DFT results

Calculations on GePbSTe (Pmmn, No. 59) with PET-OMAD-S (machine-learned potential) yield a minimum optical phonon frequency ω_min at the Γ point (imaginary modes negative) of -58.66 cm^-1.
Calculations on Al2GaInSb4 (P-42m, No. 111) with MACE-MPA-0+D3(BJ) (machine-learned potential) yield a minimum optical phonon frequency ω_min at the Γ point (imaginary modes negative) of 45.14 cm^-1.
Calculations on L10 PdFe (P4/mmm) with CHGNet 0.3.0 (machine-learned potential) (remark: doubtful: it relaxed to a cell whose proportions differ from the given one's by over 8%) yield a minimum optical phonon frequency ω_min at the Γ point (imaginary modes negative) of 78.00 cm^-1.
With LDA, we obtain for ordered Zr0.5Ti0.5S2 (P-3m1, No. 164) (biaxially strained by +3% in the (0001) plane) a minimum optical phonon frequency ω_min at the Γ point (imaginary modes negative) of -51.10 cm^-1.
Calculations on Ge3Si3N8 (Imm2) with LDA yield a minimum optical phonon frequency ω_min at the Γ point (imaginary modes negative) of 177.4 cm^-1, a ⟨ε∞⟩ of 5.915 and a n_avg (long-wavelength limit, mean over directions) of 2.432.
Calculations on GeIn2O7Si (Cm, No. 8) with SevenNet-0+D3(BJ) (machine-learned potential) yield a minimum optical phonon frequency ω_min at the Γ point (imaginary modes negative) of 95.00 cm^-1.
Calculations on CoNbPb (F-43m, No. 216) (biaxially strained by +3% in the (110) plane) with PBEsol yield a minimum optical phonon frequency ω_min at the Γ point (imaginary modes negative) of 158.8 cm^-1.
With PBE+D3(BJ), we obtain for Ga4TeSeS2 (P3m1) a minimum optical phonon frequency ω_min at the Γ point (imaginary modes negative) of 21.70 cm^-1.
With LDA, we obtain for MoP (P6_3/mmc, No. 194) (under biaxial strain of +3% in the (0001) plane, other dimensions fixed) a minimum optical phonon frequency ω_min at the Γ point (imaginary modes negative) of 167.0 cm^-1.
With LDA, we obtain for rhombohedral AlLaO3 (biaxially strained by +1% in the (0001) plane) a minimum optical phonon frequency ω_min at the Γ point (imaginary modes negative) of 56.91 cm^-1.
Calculations on CGeSZn (Pmm2, No. 25) with PET-MAD-S 1.6 (machine-learned potential) yield a minimum optical phonon frequency ω_min at the Γ point (imaginary modes negative) of 132.2 cm^-1.
Calculations on CoPtTi2 (P4/mmm, No. 123) with PET-OMat-S (machine-learned potential) yield a minimum optical phonon frequency ω_min at the Γ point (imaginary modes negative) of 113.3 cm^-1.
With MACE-MPA-0 (machine-learned potential), we obtain for CoNiSn2 (Pmm2, No. 25) (remark: doubtful: it relaxed to a cell whose proportions differ from the given one's by over 8%) a minimum optical phonon frequency ω_min at the Γ point (imaginary modes negative) of 70.81 cm^-1.
Calculations on LuO4Ta (P-4m2, No. 115) with PBEsol yield a minimum optical phonon frequency ω_min at the Γ point (imaginary modes negative) of -144.8 cm^-1 and a ⟨ε∞⟩ of 5.832. When LuO4Ta (M'-type fergusonite, P2/a, P2/c) is measured, the electronic permittivity is 4.18 (ceramic, 300 K, infrared reflectivity fit).
Calculations on AlSn (P6_3/mmc, No. 194) with WC yield a minimum optical phonon frequency ω_min at the Γ point (imaginary modes negative) of 97.48 cm^-1.
Calculations on w-BN (P63mc) with PBE+D4 yield a minimum optical phonon frequency ω_min at the Γ point (imaginary modes negative) of 473.2 cm^-1.
With PBEsol, we obtain for Na2InGa (F-43m) a minimum optical phonon frequency ω_min at the Γ point (imaginary modes negative) of 108.9 cm^-1.
With MACE-MPA-0 (machine-learned potential), we obtain for ordered Si0.5Ge0.5 (P-6m2, No. 187) (under biaxial strain of -1.5% in the (10-10) plane, other dimensions fixed) a minimum optical phonon frequency ω_min at the Γ point (imaginary modes negative) of 90.48 cm^-1.
With PET-MAD-S 1.6 (machine-learned potential), we obtain for alpha-O3W (P4/nmm, No. 129) (biaxially strained by -1.6% in the (001) plane) a minimum optical phonon frequency ω_min at the Γ point (imaginary modes negative) of -124.5 cm^-1.
Calculations on MgHgSeTe (P3m1) with PBEsol yield a minimum optical phonon frequency ω_min at the Γ point (imaginary modes negative) of 25.97 cm^-1.
Calculations on Al5As2P2Sb (R3m, No. 160) with MACE-MPA-0+D3(BJ) (machine-learned potential) yield a minimum optical phonon frequency ω_min at the Γ point (imaginary modes negative) of 47.52 cm^-1.
With PBEsol, we obtain for MoN2Nb (P-3m1, No. 164) a minimum optical phonon frequency ω_min at the Γ point (imaginary modes negative) of 198.3 cm^-1.
With PBE, we obtain for AgBiS2 (R-3m, No. 166) a minimum optical phonon frequency ω_min at the Γ point (imaginary modes negative) of 59.01 cm^-1.
With r²SCAN+rVV10, we obtain for trigonal GeSb4Te7 a minimum optical phonon frequency ω_min at the Γ point (imaginary modes negative) of 11.71 cm^-1.